Computed values

According to PET-OMAD-S (machine-learned potential), BaMgAl [I4/mmm] (+2% axial strain along [110] at fixed cross-section) (remark: without LO-TO splitting) has an ω_max(Γ) of 284 1/cm.
According to r²SCAN, Cs2TaOBrCl4 [I4mm] (remark: without LO-TO splitting) has an ω_max(Γ) of 930 1/cm.
At the GGA-PBEsol level, WFe5 [P-62m] (remark: without LO-TO splitting) shows an ω_max(Γ) of 303 1/cm.
At the PET-MAD-S 1.6+D3(BJ) (machine-learned potential) level, BSe [R-3m] (+0.8% biaxial strain in the (0001) plane) (remark: without LO-TO splitting) shows an ω_max(Γ) of 1008 1/cm.
At the HSE06+D3(BJ) level, BiAsTe [C2/m] (1 GPa) (remark: without LO-TO splitting) shows an ω_max(Γ) of 234 1/cm.
According to rVV10, ordered Hf0.75Zr0.25Se2 [P-3m1] (2 GPa) (remark: without LO-TO splitting) has an ω_max(Γ) of 254 1/cm.
At the GGA-PBEsol level, Sn2Ge2STe3 [R3m] ((0001) plane strained biaxially by +3%) (remark: without LO-TO splitting) shows an ω_max(Γ) of 190 1/cm.
According to PET-MAD-S 1.6+D3(BJ) (machine-learned potential), ordered In0.25Al0.75S [P63mc] (remark: without LO-TO splitting) has an ω_max(Γ) of 461 1/cm.
According to PET-OMat-S+D3(BJ) (machine-learned potential), CuF3 [C2/m] (-1.6% biaxial strain in the (001) plane) (remark: without LO-TO splitting) has an ω_max(Γ) of 497 1/cm.
At the HSE level, TiCoZn [Cmcm] (remark: without LO-TO splitting) shows an ω_max(Γ) of 312 1/cm.
According to HSE, BaMgIn3 [I-4m2] (remark: without LO-TO splitting) has an ω_max(Γ) of 191 1/cm.
At the r²SCAN level, Zn2Ga3ScO8 [R-3m] (on the lattice of Zn2Ga3AlO8) (remark: without LO-TO splitting) shows an ω_max(Γ) of 744 1/cm.
According to PET-OMAD-S (machine-learned potential), SrZrPd2 [P4/mmm] ((001) plane strained biaxially by -0.5%) (remark: without LO-TO splitting) has an ω_max(Γ) of 176 1/cm.
According to GGA-PBEsol, BaCaFe [P21/m] (remark: without LO-TO splitting) has an ω_max(Γ) of 185 1/cm.
At the r2SCAN+D3(BJ) level, ScInS3 [P21/m] (+1.5% axial strain along [010] at fixed cross-section) (remark: without LO-TO splitting) shows an ω_max(Γ) of 382 1/cm.
At the SevenNet-0 (machine-learned potential) level, V6Pd2CuAu [Amm2] (-2% [001] uniaxial strain) (remark: without LO-TO splitting) shows an ω_max(Γ) of 323 1/cm.
According to PET-OMat-S (machine-learned potential), Ag2HgPbS2Se2 [Fmm2] (remark: without LO-TO splitting) has an ω_max(Γ) of 241 1/cm.
According to r²SCAN, CaCu2Sn [R-3m] (on the lattice of CaPd2Sn) (remark: without LO-TO splitting) has an ω_max(Γ) of 215 1/cm.
According to GGA-PBEsol, CaCuO2 [P4/mmm] (+1.5% uniaxial strain along [110], other dimensions held) (remark: without LO-TO splitting) has an ω_max(Γ) of 575 1/cm. In the lab, CaCuO2 (infinite-layer, P4/mmm) shows a highest zone-centre phonon of 573 cm⁻¹ (film, 300 K, infrared reflectivity).
At the GGA-PBEsol level, Ga4C3 [R-3m] (with the lattice vectors of Al4C3) (remark: without LO-TO splitting) shows an ω_max(Γ) of 783 1/cm.
At the HSE level, BaSn2Te3 [P-3m1] (remark: without LO-TO splitting) shows an ω_max(Γ) of 133 1/cm.
At the LDA level, alpha-stannous sulfide [Pnma] ((001) plane strained biaxially by -3%) (remark: without LO-TO splitting) shows an ω_max(Γ) of 289 1/cm.
At the PBEsol+D3(BJ) level, Ba2CdH6 [Fm-3m] (remark: without LO-TO splitting) shows an ω_max(Γ) of 1200 1/cm.
At the GGA-PBEsol level, BaPbTi2O6 [Pmm2] (remark: without LO-TO splitting) shows an ω_max(Γ) of 677 1/cm.
At the WC level, RbSrH2F [P4/mmm] (remark: without LO-TO splitting) shows an ω_max(Γ) of 1140 1/cm.
At the GGA-PBEsol level, Al3BP3Sb [P3m1] (remark: without LO-TO splitting) shows an ω_max(Γ) of 532 1/cm.
According to r²SCAN, WAlO4 [Cmmm] (+2% biaxial strain in (001), no Poisson relaxation) (remark: without LO-TO splitting) has an ω_max(Γ) of 833 1/cm.
At the MACE-MPA-0 (machine-learned potential) level, TiNiCuAl [F-43m] ((001) plane strained biaxially by +0.5%) (remark: without LO-TO splitting) shows an ω_max(Γ) of 285 1/cm.
At the HSE level, Mg2Hg2S3Se [R3m] ((11-20) plane strained biaxially by -3%) (remark: without LO-TO splitting) shows an ω_max(Γ) of 376 1/cm.
According to SevenNet-0 (machine-learned potential), Cu2POF5 [Imm2] (remark: without LO-TO splitting) has an ω_max(Γ) of 813 1/cm.
At the GGA-PBEsol level, Mg4S2SeTe [Amm2] (remark: without LO-TO splitting) shows an ω_max(Γ) of 332 1/cm.
At the GGA-PBEsol level, AgCuZnSiSe4 [I-4] (+1% biaxial strain in the (100) plane) (remark: without LO-TO splitting) shows an ω_max(Γ) of 391 1/cm.